DFT results

CeTe2O6 (P2_1/c, No. 14)
functional: r²SCAN
V/N: 15.5 Å³/atom
experiment: volume = 15.12 Å³/atom (diffraction)

rock-salt potassium bromide (Fm-3m, No. 225)
functional: r²SCAN+rVV10
V/N: 35.0 Å³/atom
experiment: volume = 35.69 Å³/atom (diffraction)

LuRe2BC (Cmcm)
functional: r²SCAN
V/N: 13.2 Å³/atom

Lu2OF4 (Pmma, No. 51)
functional: r²SCAN
V/N: 15.9 Å³/atom

FeReP (Pnma, No. 62)
functional: r²SCAN
V/N: 11.6 Å³/atom

HfPb2O6 (P4_2/mnm, No. 136)
functional: HSE06+D3
V/N: 13.2 Å³/atom

Pd2LuSi2 (I4/mmm, No. 139)
functional: r²SCAN
V/N: 16.6 Å³/atom

MgCaF4 (C2/c, No. 15)
functional: r²SCAN
V/N: 12.2 Å³/atom

LiLuTe2 (I41/amd)
functional: r²SCAN+rVV10
V/N: 27.6 Å³/atom

PtTaGe (Pnma, No. 62)
functional: r²SCAN
V/N: 16.0 Å³/atom

ZrTlTe2 (P3m1, No. 156)
functional: r²SCAN+rVV10
V/N: 32.4 Å³/atom

Ru2Mo4Ba3P6 (I4/mmm, No. 139)
functional: GGA-PBE
V/N: 20.8 Å³/atom

KAuS2 (P4/mbm)
functional: r²SCAN+rVV10
V/N: 24.0 Å³/atom

Ca4Cu3Si3 (P21/m)
functional: r²SCAN
V/N: 21.8 Å³/atom

InMgBr3 (Pnma, No. 62)
functional: r²SCAN+rVV10
V/N: 28.2 Å³/atom
experiment: volume = 28.69 Å³/atom (diffraction)

high-temperature hexagonal barium monoaluminate
functional: r²SCAN
V/N: 14.9 Å³/atom
experiment: volume = 14.82 Å³/atom (diffraction)